When CuSnF6 (space group #2) (-1.5% [010] uniaxial strain) is calculated with r2SCAN meta-GGA, the largest local spin magnetic moment μ_spin is 0.818 μB, the strain energy per atom is 0.267 meV/atom and the uniaxial normal stress (compression negative) is -0.455 GPa.
Experimentally, unstrained CdS (wurtzite, P63mc) has a band gap of 2.58 eV (exciton reflectance). We ran DFT-LDA on greenockite (cadmium sulphide) (-1% [11-20] uniaxial strain) and found that its computed E_gap is 0.8 eV.
When ordered Sn0.25Ge0.75 (space group #156) (-1% [11-20] uniaxial strain) is calculated with HSE06 hybrid DFT, the computed E_gap is 0.0 eV.
When Hf2SeS (space group Imma) is calculated with GGA-PBEsol, the lowest optical phonon frequency at Γ (imaginary shown as negative) is 83.92 1/cm.
When MgZrIrAl (space group F-43m) is calculated with CAM-B3LYP (remark: without LO-TO splitting), the highest Γ-point phonon frequency is 335 1/cm.
When In7P6As (space group R3m) is calculated with PET-MAD-S 1.6 (machine-learned potential), the bulk modulus is 63 GPa.
When CdHg6Se7 (space group #160) is calculated with PBEsol0, the volume is 28 Å^3/atom.
When AgSb2 (space group #164) (cell parameters taken from CdSb2) is calculated with GGA-PBEsol, the electronic density of states near the Fermi level (within about 0.2 eV) is 0.481 states/eV per atom, the average Fermi velocity is 8.091 10⁵ m/s, the directionally averaged bare plasma frequency is 6.733 eV, the in-plane Drude plasma frequency is 7.013 eV, the Drude plasma energy ħω_p along the c axis is 6.133 eV and the direction-averaged ρλ is 11.55 10⁻¹⁶ Ω m².
When NiGa2Se4 (space group #121) is calculated with PET-OMat-S (machine-learned potential), the bulk modulus is 31 GPa.
When KLiTe (space group #187) is calculated with GGA-PBEsol, the G_H is 12.49 GPa, the VRH Young's modulus is 30.90 GPa, the elastic constant C11 is 48.04 GPa, the elastic constant C12 is 15.68 GPa and the elastic constant C13 is 6.41 GPa.
We ran DFT-LDA on Hf4GaGeC2 (space group #187) (remark: doubtful: it includes the strain energy of another functional's geometry) and found that its E_f is -0.9 eV per atom.
We ran GGA-PBEsol on Li2CdSiSe4 (space group I-4) (-1.6% uniaxial strain along [100]) (remark: without LO-TO splitting) and found that its highest Γ-point phonon frequency is 408 1/cm.
When full-Heusler Co2FeSi ((001) plane strained biaxially by +0.75%) is calculated with PET-OMat-S (machine-learned potential) (remark: without LO-TO splitting), the highest Γ-point phonon frequency is 297 1/cm.
We ran GGA-PBEsol on V7Pt (space group #139) (remark: without LO-TO splitting) and found that its highest Γ-point phonon frequency is 320 1/cm.
When Sr2TaNO3 (space group #63) ((010) plane strained biaxially by -3.6%) is calculated with GGA-PBEsol, the mean biaxial stress (tension positive) is -10.64 GPa.
When VCdBr4 (space group #12) is calculated with PBEsol+DMFT, the largest paramagnetic-state d-shell local moment at long times is 2.992 μB and the maximum equal-time d-shell moment is 3.076 μB.
We ran r2SCAN meta-GGA on HfAuCu4 (space group F-43m) and found that its electronic density of states near the Fermi level (within about 0.2 eV) is 0.492 states/eV per atom.
When Mg2Ge2As3P (space group C2) is calculated with r2SCAN meta-GGA, the average distance d_avg from P to the 4 nearest atoms is 2.443 angstrom and the average distance d_avg from As to the 4 nearest atoms is 2.522 angstrom.
In experiments on unstrained CdTe (F-43m), the highest zone-centre phonon is 141 cm⁻¹ (Raman scattering). We ran PET-MAD-S 1.6+D3(BJ) (machine-learned potential) on cinnabar-type cadmium telluride (space group #152) ([1-100] axis strained by +1%, remaining dimensions unchanged) (remark: without LO-TO splitting) and found that its highest Γ-point phonon frequency is 163 1/cm.
When Co2AuCu (space group #123) is calculated with PET-OMat-S (machine-learned potential), the G_H is 56.86 GPa, the VRH Young's modulus is 153.2 GPa, the elastic constant C11 is 214.0 GPa, the elastic constant C12 is 163.2 GPa, the elastic constant C13 is 136.9 GPa and the elastic constant C33 is 208.3 GPa.
Experimentally, NiSi (Pnma) has a volume of 12.09 Å³/atom (diffraction). We ran AM05 on B20 nickel monosilicide (space group #198) and found that its volume is 11 Å^3/atom.
We ran r²SCAN+D3(BJ) on TiSi4C5 (space group #156) and found that its static k value is 13.
We ran MACE-MPA-0 (machine-learned potential) on SrPbSn2O6 (space group R3) and found that its Debye temperature Θ_D from the average sound velocity is 317.2 K.
When In2BiS (space group #166) is calculated with HSE06 hybrid DFT (remark: doubtful: it relaxed to a cell whose proportions differ from the given one's by over 8%; without LO-TO splitting), the highest Γ-point phonon frequency is 116 1/cm.
We ran r2SCAN meta-GGA on MgP2 (space group I4122) and found that its elastic constant C13 is 34.14 GPa, its elastic constant C33 is 108.0 GPa, its elastic constant C44 is 33.40 GPa and its Poisson's ratio from the Hill-averaged bulk and shear moduli is 0.286.
When Pb2HfTiO6 (space group #146) is calculated with MACE-MPA-0 (machine-learned potential) (remark: doubtful: it relaxed to a cell whose proportions differ from the given one's by over 8%), the lowest optical phonon frequency at Γ (imaginary shown as negative) is 72.50 1/cm.
We ran GGA-PBEsol on ordered Cd0.5Zn0.5Se (space group #115) ((001) plane strained biaxially by -2%) (remark: doubtful) and found that its orientationally averaged electronic relative permittivity ε_r,∞ is 8.644 and its long-wavelength index of refraction (isotropic average) is 2.940.
We ran GGA-PBEsol on Cs4Pt2S2TeSe (space group #8) (pressure: 8 GPa) (remark: without LO-TO splitting) and found that its highest Γ-point phonon frequency is 356 1/cm.
We ran r²SCAN+rVV10 on NaPbIrH6 (space group #216) and found that its E_f is -0.2 eV per atom.
When Ni2S (space group Cmcm) (on the lattice of Ni2Se) is calculated with HSE06 hybrid DFT, the electronic density of states near the Fermi level (within about 0.2 eV) is 0.490 states/eV per atom.
We ran HSE12s on TiCu3 (space group #225) and found that its bulk modulus is 133 GPa.
When MoAl5 (space group #38) is calculated with PET-OMAD-S (machine-learned potential), the bulk modulus is 110 GPa.